Calculated properties

Y3Cu4Ge4 (space group Immm) by DFT-r2SCAN → V/N 17.5 A^3/atom
tetragonal MgBaAsH (space group P4/nmm, #129) by WC → V/N 22.3 A^3/atom
monoclinic In4Sr4AsP3 (space group Pm, #6) by DFT-PBEsol → V/N 27.2 A^3/atom
rhombohedral Zn4CdSe4Te (space group R3m, #160), (0001)-plane biaxial strain: -1% by DFT-PBEsol → V/N 24.2 A^3/atom
trigonal PdPt2Se6 (space group P-31c, #163) by r²SCAN+D3(BJ) → V/N 20.4 A^3/atom
Hf2Zr2Se7Te (space group Pm) by MACE-MPA-0+D3(BJ) (machine-learned potential) → V/N 25.0 A^3/atom
rhombohedral SnPb4Se3Te2 (space group R-3m, #166) by DFT-r2SCAN → V/N 31.1 A^3/atom
cubic PdFr2F6 (space group Fm-3m, #225) by DFT-r2SCAN → V/N 21.5 A^3/atom
tetragonal Rh2UGe2 (space group I4/mmm, #139), uniaxial [100] strain of +0.8% by DFT (LDA) → V/N 16.5 A^3/atom
HfSn3O8 (space group P2), at 6 GPa by DFT-PBEsol → V/N 11.6 A^3/atom
tetragonal Nb2WTaSi4Sb4 (space group I4mm, #107) by r²SCAN+SOC → V/N 18.0 A^3/atom
tetragonal GaAlAu2Ti2 (space group P-4m2, #115) by r²SCAN+rVV10 → V/N 18.4 A^3/atom
trigonal ThLi2As2 (space group P-3m1, #164) by DFT-PBEsol → V/N 21.7 A^3/atom
monoclinic NbLu2LiO6 (space group P21/c, #14), (010)-plane biaxial strain: -1.6% by DFT-HSE06 → V/N 11.4 A^3/atom
hexagonal Au5Ta (space group P-62m, #189) by DFT-r2SCAN → V/N 17.4 A^3/atom
orthorhombic SnCdK2 (space group Cmcm, #63) by DFT-PBEsol → V/N 36.5 A^3/atom
tetragonal CoTi2 (space group I4/mmm, #139) by PET-OMat-S (machine-learned potential) → V/N 14.3 A^3/atom [measured: CoTi2 (Fd-3m): volume = 12.70 Å³/atom (diffraction)]
trigonal Sc6C (space group P-31m, #162) by PET-OMAD-S (machine-learned potential) → V/N 21.5 A^3/atom
cubic SnFe2Zr (space group Fm-3m, #225) by PET-OMat-S (machine-learned potential) → V/N 15.2 A^3/atom
NaCl-type rubidium hydride by PET-OMat-S (machine-learned potential) → V/N 27.7 A^3/atom [measured: volume = 27.35 Å³/atom (298 K, diffraction)]
trigonal WTiN2 (space group P3m1, #156), uniaxial [1-100] strain of -0.8% by MACE-MPA-0 (machine-learned potential) (remark: doubtful: it relaxed to a cell whose proportions differ from the given one's by over 8%) → V/N 11.7 A^3/atom
monoclinic Pb4AsSbBr2 (space group P2/m, #10) by PET-OMat-S (machine-learned potential) → V/N 33.2 A^3/atom
orthorhombic In2NiIr2Zr3Mg (space group Amm2, #38) by HSE03+SOC → V/N 18.2 A^3/atom
orthorhombic Ru2FeNb3Ti6 (space group Cmmm, #65), uniaxial [100] strain of -3% by DFT-PBEsol → V/N 15.2 A^3/atom
tetragonal NiCo3 (space group I4/mmm, #139), at 2 gigapascals by CHGNet 0.3.0 (machine-learned potential) → V/N 10.7 A^3/atom
C2HgN2O2 (space group Cmce) by vdW-DF-cx → V/N 14.9 A^3/atom
tetragonal ZnPbS2 (space group I-42d, #122) by DFT-HSE06 (remark: doubtful: it relaxed to a cell whose proportions differ from the given one's by over 8%) → V/N 24.6 A^3/atom
tetragonal Hf3Y4 (space group I4/mmm, #139), (001)-plane biaxial strain: +3% by DFT-PBEsol → V/N 26.8 A^3/atom
tetragonal Rh2CoFe5 (space group I4/mmm, #139), (001)-plane biaxial strain: -0.75% by DFT-PBEsol → V/N 12.1 A^3/atom
monoclinic Al2SeSCl2 (space group Pm, #6), uniaxial [010] strain of +1.2% by r²SCAN+D4 → V/N 24.7 A^3/atom
orthorhombic NiPt4Fe5 (space group Pmmm, #47), (001)-plane biaxial strain: +2.4% by EAM (force field) → V/N 12.8 A^3/atom
VZrS2Se2 (space group P-3m1), at 2 GPa by rev-vdW-DF2 → V/N 20.1 A^3/atom